| Compound | Space group | Method | Volume [Å³ per atom] | experimental value |
|---|---|---|---|---|
| BaRh3Zn2 | P6/mmm | PBEsol | 17.8 | - |
| D0a Ni3Ta | - | MS1 | 11.8 | volume = 12.22 Å³/atom (diffraction) |
| NbS8Se2Sn4 | C2/m | r²SCAN+D3(BJ) | 23.2 | - |
| AsCa2Cu2Sb | Ama2 | PET-OMAD-S (machine-learned potential) | 20.9 | - |